DFT-PBEsol run on monoclinic InGaO3 [C2/m], at 8 GPa finished: average volume per atom = 11 A^3/atom; vs lab value: InGaO3 (P63/mmc) at ambient pressure: volume = 11.42 Å³/atom (diffraction)